First-principles data

[r2SCAN+D3] Li₂Pt₃B (space group No. 212): volume per atom = 12.8 Å³ per atom [expt.: volume 12.84 Å³/atom (diffraction)]